As measured, Bi2TeSe2 (alloy, R-3m) has a band gap of 0.25 eV (ARPES at 10-80 K). Calculations on skippenite (Bi2TeSe2) (space group R-3m) with HSE06 yield a calculated band gap of 1.4 eV.

With Boltzmann equation in PET-MAD, on a structure that the potential relaxed and DFT didn't, we obtain for cubic CaO (space group Fm-3m, no. 225) (temperature: 300, grain: 20) a mean lattice thermal conductivity in grains of 20 nm at 300 K by the Boltzmann equation in a learned potential of 9.97 W/(m K).

Calculations on orthorhombic CsO4Re (space group Cmc2_1, no. 36) with PBE0 (remark: without LO-TO splitting) yield a top optical phonon of 1031 cm⁻¹.

With r²SCAN, we obtain for rhombohedral Be3Ni2Si (space group R-3m, no. 166) a volume of 10 Å³ per atom.

Calculations on chalcopyrite BeGeN2 (temperature: 300) with r²SCAN yield a lattice thermal conductivity along c at 300 K by the Boltzmann equation in r2SCAN of 88.35 W/(m K).

With HSE06, we obtain for rhombohedral Ba2BiNbO6 (space group R-3, no. 148) a net moment of 0.0 μB per atom.

With HSE06, we obtain for CuGaGeSiAsP3 (space group P1) a calculated band gap of 1.4 eV.

With G₀W₀@r2SCAN, we obtain for cubic InNTi3 (space group Pm-3m, no. 221) (start: r²SCAN) a lifetime of electrons at 2 eV by G0W0 of 2.6 fs, an inelastic mean free path of electrons at 2 eV by G0W0 of 0.4 nm, a lifetime of holes at 2 eV by G0W0 of 5.0 fs, an inelastic mean free path of holes at 2 eV by G0W0 of 0.9 nm and an inelastic mean free path of electrons at 5 eV by G0W0 of 0.4 nm.